Simulation summary

Within HSE06@PBE, monoclinic LaYTaNbO8 (P2) ((001) biaxial strain, ε_∥ = +1.5%, ε_⊥ = 0) is found to have a calculated band gap of 5.48 eV.
orthorhombic GaAl2As3 (Imm2) was studied in PET-OMat-S (machine-learned potential) (remark: without LO-TO splitting), where its highest zone-center phonon frequency equals 349 cm⁻¹.
As measured, NbN (Fm-3m) has a volume of 10.52 Å³/atom (diffraction). cubic NbN (Fm-3m) was studied in DFT (PBE), where its volume equals 10.9 Å³ per atom.
Within DFT (PBE), ferroelectric LiNbO3 (R3c) (+2.4% uniaxial strain along [0001]) (remark: doubtful) is found to have a mean electron effective mass of 1.16 electron masses.
Within DFT (PBEsol), monoclinic TaNbAl6 (C2/m) is found to have a density of states within about 0.2 eV of the Fermi level of 0.131 states/eV per atom.
Within PET-OMat-S (machine-learned potential), hexagonal NbRu4MoC6 (P-6m2) is found to have a lowest optical phonon at the zone centre (negative if imaginary) of 55.51 cm⁻¹.
Within DFT (PBEsol), cubic GeC7 (P-43m) (+0.5% isotropic strain within the (001) plane) is found to have a hole mass (harmonic mean over directions) of 0.343 m_e, an energy relative to the unstrained cell of 0.816 meV/atom and a mean in-plane stress, positive in tension of 3.842 GPa.
rhombohedral ZnCl2 (R-3m) was studied in rev-vdW-DF2, where its shear modulus (Hill average) equals 12.98 GPa, its Young's modulus (Hill average) equals 33.56 GPa, its elastic constant C11 equals 76.62 GPa, its elastic constant C12 equals 30.25 GPa and its elastic constant C13 equals 9.74 GPa.
monoclinic Cu2SnS3 (-1.6% isotropic strain within the (100) plane) was studied in DFT (PBEsol), where its energy relative to the unstrained cell equals 4.757 meV/atom and its mean in-plane stress, positive in tension equals -2.335 GPa.
monoclinic GeSi3O8 (C2/m) (+1.6% isotropic strain within the (001) plane) was studied in DFT (PBEsol) (remark: doubtful), where its energy relative to the unstrained cell equals 6.638 meV/atom.
Within DFT (PBE), hexagonal HfMoN2 (P-6m2) ((0001) biaxial strain, ε_∥ = -4.5%, ε_⊥ = 0) (remark: without LO-TO splitting) is found to have a highest zone-center phonon frequency of 736 cm⁻¹.
Within HSE06@PBE, tetragonal HfZrO4 (I41/a) (uniaxial strain ∥ [001]: +2.4%) is found to have a calculated band gap of 6.37 eV.